Calculated properties

Within DFT-PBEsol, VHfSi (P-62m) is found to have a volume of 15.6 Å³ per atom.

Within GAM, PtRu8 (I4/mmm) (on the lattice of PtNi8) is found to have a computed band gap of 0.00 eV.

Within DFT-HSE06, ordered NbSSe<sub>0.5</sub>Te<sub>0.5</sub> (Pm) is found to have a density of states within about 0.2 eV of the Fermi level of 0.455 states/eV per atom.

CuPt (C2) was studied in DFT-PBEsol, where its computed band gap equals 0.00 eV.

Within rSCAN, PbCsI<sub>3</sub> (Cmcm) is found to have a computed smallest direct gap of 2.739 eV.

beta-Zn2V2O7 (C2/m) (-3% biaxial strain in the (001) plane) was studied in v2-sregTM, where its computed band gap equals 2.39 eV.

ZnZrF6 (P-31c) was studied in WC (remark: doubtful: it includes the strain energy of another functional's geometry), where its formation energy equals -3.18 eV per atom.

Within PET-OMat-S (machine-learned potential), Ag2CuSn (P4/mmm) is found to have a shear modulus (Hill average) of 17.92 GPa, a Young's modulus (Hill average) of 50.03 GPa, an elastic constant C11 of 102.2 GPa, an elastic constant C12 of 89.58 GPa, an elastic constant C13 of 66.03 GPa and an elastic constant C33 of 88.98 GPa.

Within MN12-SX, As<sub>2</sub>SSe<sub>2</sub> (C2/m) (1 GPa) is found to have a computed smallest direct gap of 1.396 eV, a hole mass (harmonic mean over directions) of 0.467 m_e and a median energy of the optical transitions of 3.580 eV.

rhombohedral Bi<sub>2</sub>Te<sub>3</sub> (+0.8% axial strain in the [0001] direction) was studied in HISS, where its computed smallest direct gap equals 1.014 eV and its hole mass (harmonic mean over directions) equals 0.182 m_e. In experiments on unstrained Bi2Te3 (R-3m), the smallest direct gap is 0.18 eV and the hole mass is 0.21 m_e (300 K).

Ir<sub>3</sub>Cr (Pm-3m) was studied in PET-OMat-S (machine-learned potential), where its volume equals 13.9 Å³ per atom.

Within r2SCAN+rVV10, Mo2Ta2S5Te3 (P3m1) is found to have a density of 7.112 g/cm³, a mean distance to the nearest neighbour of 2.522 Å, a lattice constant a of 3.381 Å, a lattice constant c of 25.88 Å and a mean distance from the Ta site to its 6 nearest neighbours of 2.548 Å.

Within DFT-PBEsol, RuCo3NiAg3 (P1) (P1 order with 40% unlike pairs) is found to have a magnetic moment of 0.75 μB per atom.

Within rVV10, C<sub>8</sub>H<sub>8</sub>N<sub>2</sub>O<sub>2</sub> (C2/c) (remark: without LO-TO splitting) is found to have a highest zone-center phonon of 3126 cm⁻¹.

Within AM05, IrLa<sub>2</sub>Ba (R-3m) (biaxially strained by +0.5% in the (0001) plane) is found to have a density of states within about 0.2 eV of the Fermi level of 0.903 states/eV per atom.

K2MoF6 (P-3m1) was studied in DFT-PBEsol, where its magnetic moment equals 0.22 μB per atom.

Within SCAN, PtFe<sub>2</sub>Cr<sub>3</sub> (P3m1) (remark: doubtful) is found to have a magnetic moment of 1.42 μB per atom.

C6H8N10O10 (P-1) (at 6 GPa) was studied in rVV10, where its electron effective mass equals 4.75 electron masses.

KMnBiCl6 (P312) (spins alternating (10-11) planes) was studied in BEEF-vdW, where its largest spin moment on one atom equals 4.484 μB.

ordered KIn<sub>0.5</sub>Ga<sub>0.5</sub>Te<sub>2</sub> (I-4) (I-4 chemical order, 33% hetero-pairs) was studied in DFT-PBEsol (remark: doubtful: the cells may differ in a second way, such as a distortion that only some of them made, so their differences needn't come from the stated change), where its energy relative to the I-4 order with 100% unlike pairs equals 0.825 meV/atom.

HfO<sub>2</sub> (Pbcn) (+1.5% axial strain in the [001] direction) was studied in MS-PBEl, where its volume equals 12.3 Å³ per atom. Measurements on unstrained HfO2 (P21/c) find a volume of 11.53 Å³/atom (diffraction).

SnAlCu<sub>6</sub> (P-6m2) (constrained to the Cu<sub>6</sub>InSn lattice) was studied in GAM, where its density of states within about 0.2 eV of the Fermi level equals 0.335 states/eV per atom.

MoS<sub>2</sub> (P-6m2) (biaxially strained by -1.5% in the (0001) plane) was studied in rev-vdW-DF2, where its energy relative to the unstrained cell equals 7.128 meV/atom and its mean in-plane stress, positive in tension equals -4.188 GPa.

Within DFT-PBEsol, Ag<sub>3</sub>Co<sub>4</sub> (R-3m) is found to have a volume of 13.3 Å³ per atom.